- PtLaGe2 (space group P2_1/m), Al substituting for Ge (Al_Ge) (3-fold site), site fraction 1/16: DFT (PBEsol) density of states within about 0.4 eV of the Fermi energy 0.402 states/eV per atom
- Al5Fe3 (space group P4/mmm): DFT (PBEsol) cell length a 2.933 Å, c 11.37 Å
- BaCuP2O7 (space group P-1), neutral O vacancy (site 6 of 7), 44-atom cell, from the pure elements: SevenNet-l3i5 (machine-learned potential) E_form 3.7 eV
- CeIrGe3 (space group I4mm): DFT (PBEsol) largest local spin magnetic moment μ_spin 0.465 Bohr magnetons, density of states within about 0.4 eV of the Fermi energy 1.977 states/eV per atom, spin polarisation in the vicinity of the Fermi level 46.04 %; vs lab value: ordered moment 0.62 μB (for Ce, 1.5 K, powder neutron diffraction)
- PdCu2GeSe4 (space group I-42m), Cl substituting for Se (Cl_Se), site fraction 1/16: DFT-LDA (remark: doubtful: it includes the strain energy of another functional's geometry) ΔE_sub -0.7 eV
- CrMo3Ta2C6 (space group P3m1), neutral Mo monovacancy (V_Mo) (site 2 of 3), 48-atom simulation cell: r2SCAN-L density of states within about 0.4 eV of the Fermi energy 0.482 states/eV per atom
- ordered BaSe0.5Te0.5 (space group Pmmn), (010) surface plane, thickness t = 16.9 Å: DFT (r2SCAN) ionisation energy 4.4 eV
- ZrI2Cl (space group Amm2), Br substituting for I (Br_I) (site 2 of 3), site fraction 1/16: rVV10 ΔE_sub -0.4 eV
- Mg3Sc2SiO8 (space group Cm), Bi substituting for Mg (site 1 of 3), 1 in 6: PET-OMat-S (machine-learned potential) ΔE_sub 5.6 eV
- SnCs2Cl4Br2 (space group I4/mmm), Te substituting for Cl (Te_Cl), site fraction 1/16: DD-PBE0 computed largest spacing between adjacent energy levels near the Fermi level 3.101 eV, computed energy gap between occupied and unoccupied states 3.101 eV, net spin magnetic moment per cell 1 Bohr magnetons, largest local spin magnetic moment μ_spin 0.619 Bohr magnetons
- In2ZnTi9 (space group P4/mmm), neutral Zn antisite on the In site (Zn_In), 24-atom simulation cell: DFT (PBEsol) density of states within about 0.4 eV of the Fermi energy 1.240 states/eV per atom
- Al3Ga3P4Sb2 (space group Cm), neutral native Ga interstitial (Ga_i), 36-atom host supercell, chemical potentials taken from the elemental phases: hybrid DFT (HSE06) (remark: doubtful: it includes the strain energy of another functional's geometry) E_form 3.3 eV